Simulation summary

Fe$_4$As$_5$O$_{13}$ (P$\bar{1}$, triclinic); DFT-HSE06 (remark: not the ground state); net magnetic moment μ: 0.9 Bohr magnetons per atom
Fe3AlN4 (R3m), +2.4% biaxial strain in the (0001) plane; DFT-PBEsol; net magnetic moment μ: 0.0 Bohr magnetons per atom
FeB2 (P6/mmm); WC; net magnetic moment μ: 0.2 Bohr magnetons per atom
Co$_3$Ni$_2$AgIn$_2$ (R3m, rhombohedral), with the lattice vectors of Pd$_3$Ni$_2$AgIn$_2$; DFT-HSE06; net magnetic moment μ: 0.9 Bohr magnetons per atom
RbV$_2$S$_2$O (P4/mmm, tetragonal); DFT (LDA); net magnetic moment μ: 0.0 Bohr magnetons per atom
AuCuFe2O4 (P-6m2), -1.2% biaxial strain in the (0001) plane; SCAN+rVV10; net magnetic moment μ: 1.2 Bohr magnetons per atom
Fe$_3$B (I$\bar{4}$2m, tetragonal), biaxially strained by -3.6% in the (100) plane; MVS; net magnetic moment μ: 1.7 Bohr magnetons per atom
UNi$_5$Si$_3$ (P4/mmm, tetragonal); DFT-HSE06; net magnetic moment μ: 0.4 Bohr magnetons per atom
FeAgO$_4$ (I$\bar{4}$, tetragonal), biaxially strained by +1.6% in the (100) plane, cell otherwise fixed; DFT-r2SCAN; net magnetic moment μ: 0.2 Bohr magnetons per atom
Eu$_2$BiSb$_2$ (Immm, orthorhombic), uniaxial [010] strain of +2%, laterally clamped; DFT-r2SCAN; net magnetic moment μ: 2.7 Bohr magnetons per atom
Co$_5$CuIn$_6$ (Cmmm, orthorhombic); BLYP; net magnetic moment μ: 0.2 Bohr magnetons per atom
La$_2$RuAlO$_6$ (R$\bar{3}$, rhombohedral); rSCAN; net magnetic moment μ: 0.1 Bohr magnetons per atom
LiNi5 (P-62m); LAK; net magnetic moment μ: 0.6 Bohr magnetons per atom
VTi$_2$Si$_2$C$_5$ (P3m1, trigonal), with the lattice vectors of NbTi$_2$Si$_2$C$_5$; DFT-r2SCAN; net magnetic moment μ: 0.1 Bohr magnetons per atom
RuRhCo (Pmm2, orthorhombic); DFT (LDA); net magnetic moment μ: 0.5 Bohr magnetons per atom
Fe$_3$Co$_4$Ni$_5$ (Pmm2, orthorhombic); DFT-PBEsol; net magnetic moment μ: 1.4 Bohr magnetons per atom
Na$_2$HgMnCl$_6$ (R3, rhombohedral), moments aligned ferromagnetically; SCAN; net magnetic moment μ: 0.5 Bohr magnetons per atom
ZrCoPtAl (F$\bar{4}$3m, cubic); BLYP; net magnetic moment μ: 0.4 Bohr magnetons per atom
inverse Heusler Mn$_2$FeGa (F$\bar{4}$3m, cubic); DFT-HSE06 (remark: doubtful); net magnetic moment μ: 0.3 Bohr magnetons per atom; vs lab value: Mn2FeGa (tetragonal Heusler (D0_22-type), I4/mmm): saturation moment per atom = 0.1775 μB (5 K, magnetometry)
SrFe$_2$O$_6$ (P6$_3$/mcm, hexagonal), with the lattice vectors of SrRu$_2$O$_6$; N12; net magnetic moment μ: 0.7 Bohr magnetons per atom
Mn$_3$Si (Pm$\bar{3}$n, cubic); DFT-r2SCAN (remark: doubtful: the run may have ended in a false, metastable or unconverged electronic or spin state); net magnetic moment μ: 1.3 Bohr magnetons per atom
cubic perovskite KNiF$_3$, biaxially strained by +0.75% in the (001) plane; WC; net magnetic moment μ: 0.0 Bohr magnetons per atom
HoPo (I4/mmm), +1% biaxial strain in the (001) plane; HSE03 (remark: doubtful: the cells may be in different spin or electronic states, so their differences needn't come from the stated change); net magnetic moment μ: 0.0 Bohr magnetons per atom
WCo$_{12}$ (Im$\bar{3}$, cubic); DFT-PBEsol; net magnetic moment μ: 1.3 Bohr magnetons per atom